First-principles data

evGW0@r²SCAN predicts that a Tl-on-In substitution in Cs<sub>2</sub>InCl<sub>5</sub> (space group I4mm) (1 in 4) has a theoretical widest gap near the Fermi level of 5.711 eV and a theoretical gap between filled and empty levels of 5.711 eV. DFT (r2SCAN) predicts that the neutral Hg vacancy in beta-mercury tetraborate (48-atom cell) has a theoretical widest gap near the Fermi level of 4.576 eV and a theoretical gap between filled and empty levels of 0.341 eV. DFT (r2SCAN) gives the neutral O vacancy (site 10 of 10) in NbSeO<sub>5</sub> (space group P1) (28-atom cell) a theoretical widest gap near the Fermi level of 3.034 eV and a theoretical gap between filled and empty levels of 3.034 eV. RS-DDH gives ferroelectric lithium metatantalate (space group R3c) a theoretical widest gap near the Fermi level of 5.580 eV and a theoretical gap between filled and empty levels of 5.580 eV. In experiments on it, the band gap is 4.7 eV. DFT (LDA) gives Al<sub>3</sub>P<sub>2</sub>As (space group P-4m2) a theoretical widest gap near the Fermi level of 1.320 eV and a theoretical gap between filled and empty levels of 1.320 eV. hybrid DFT (HSE06) predicts that a Pb-on-Sn substitution in Na<sub>3</sub>Sn<sub>2</sub>F<sub>6</sub>Cl (space group R-3c) (1 in 4) has a theoretical widest gap near the Fermi level of 3.956 eV and a theoretical gap between filled and empty levels of 3.956 eV. Experimentally, undoped Na3Sn2F6Cl (R-3c) has a band gap of 3.88 eV (UV-vis-NIR diffuse reflectance). hybrid DFT (HSE06) predicts that a Sb-on-Bi substitution (site 2 of 3) in BaSrMg<sub>2</sub>Bi<sub>4</sub> (space group I4mm) (1 in 20) (remark: doubtful: the k-points may have missed a band edge, or a crossing of bands) has a theoretical widest gap near the Fermi level of 0.217 eV and a theoretical gap between filled and empty levels of 0.217 eV. DD-RSH-CAM predicts that a neutral S interstitial in CdZnS2 (space group F-43m) (32-atom cell) has a theoretical widest gap near the Fermi level of 2.521 eV and a theoretical gap between filled and empty levels of 2.521 eV. optB88-vdW gives Cl substituting for S in Cu2InAlSSe3 (space group P1) (1 in 4) a theoretical widest gap near the Fermi level of 0.257 eV and a theoretical gap between filled and empty levels of 0.000 eV. DD-r²SCANH predicts that cubic potassium cesium antimonide has a theoretical widest gap near the Fermi level of 2.048 eV and a theoretical gap between filled and empty levels of 2.048 eV. In the lab, it shows a band gap of 1.0 eV. hybrid DFT (HSE06) predicts that an As-on-Cd substitution in cadmium carbodiimide (CdCN<sub>2</sub>) (space group R-3m) (1 in 8) has a theoretical widest gap near the Fermi level of 2.606 eV and a theoretical gap between filled and empty levels of 0.000 eV. r²SCAN+D3(BJ) predicts that a neutral Mg vacancy in KMgCuS2 (space group P2/c) (40-atom cell) has a theoretical widest gap near the Fermi level of 2.567 eV and a theoretical gap between filled and empty levels of 0.000 eV. DFT (LDA) predicts that Mg<sub>2</sub>Cd<sub>3</sub>ZnTe<sub>6</sub> (space group P-4m2) has a theoretical widest gap near the Fermi level of 1.055 eV and a theoretical gap between filled and empty levels of 1.055 eV. DSH gives a Sb-on-Se substitution (site 2 of 5) in Ga<sub>4</sub>Al<sub>4</sub>Te<sub>3</sub>Se<sub>5</sub> (space group P3m1) (1 in 20) a theoretical widest gap near the Fermi level of 1.010 eV, a theoretical gap between filled and empty levels of 0.410 eV, a net spin moment of the cell of 1 μB and a largest spin moment on one atom of 0.212 μB. HISS predicts that N substituting for C (site 6 of 8) in TiSi7C8 (space group Cm) (1 in 16) has a theoretical widest gap near the Fermi level of 2.146 eV, a theoretical gap between filled and empty levels of 0.642 eV, a net spin moment of the cell of 1 μB and a largest spin moment on one atom of 0.372 μB. hybrid DFT (HSE06) predicts that Ti<sub>4</sub>Pt<sub>3</sub>NiGe<sub>4</sub> (space group P-4m2) has a theoretical widest gap near the Fermi level of 1.027 eV and a theoretical gap between filled and empty levels of 1.027 eV. HISS predicts that a F-on-O substitution (site 4 of 6) in zirconium tungstate (ZrW<sub>2</sub>O<sub>8</sub>) (space group Pmn2<sub>1</sub>) (1 in 32) has a theoretical widest gap near the Fermi level of 3.686 eV, a net spin moment of the cell of 1 μB and a largest spin moment on one atom of 0.432 μB. In the lab, undoped ZrW2O8 (P213) shows an optical gap of 4.0 eV (at an unstated temperature). HSE12 gives a neutral Se vacancy (site 1 of 2) in InGa3Te2Se2 (space group R3m) (32-atom cell) a theoretical widest gap near the Fermi level of 1.308 eV and a theoretical gap between filled and empty levels of 1.308 eV. BLYP gives a Li-on-Si substitution in beta-YDS (space group C2/m) (1 in 6) a theoretical widest gap near the Fermi level of 4.308 eV and a theoretical gap between filled and empty levels of 0.034 eV. DFT-PBEsol gives the neutral O vacancy (site 3 of 4) in Rb<sub>4</sub>CuSi<sub>2</sub>O<sub>7</sub> (space group P-1) (28-atom cell) (remark: doubtful) a theoretical widest gap near the Fermi level of 1.564 eV. AM05 predicts that Cd substituting for Ag in AuAgF6 (space group P312) (1 in 6) has a theoretical widest gap near the Fermi level of 0.429 eV and a theoretical gap between filled and empty levels of 0.000 eV. hybrid DFT (HSE06) gives a Ba-on-Cs substitution in CsAuNH<sub>3</sub> (space group C2/c) (1 in 8) (remark: doubtful: the run may have ended in a false, metastable or unconverged electronic or spin state) a theoretical widest gap near the Fermi level of 0.494 eV, a net spin moment of the cell of 0.253 μB and a largest spin moment on one atom of 0.002 μB. DFT (LDA) gives a neutral gallium vacancy defect (VGa) in MgGaSnN3 (space group Cc) (simulation box of 36 atoms) (remark: doubtful) a theoretical widest gap near the Fermi level of 0.577 eV. hybrid DFT (HSE06) predicts that Se substituting for Te (site 1 of 6) in HgZn2Te3 (space group Cm) (1 in 18) has a theoretical widest gap near the Fermi level of 1.257 eV and a theoretical gap between filled and empty levels of 1.257 eV.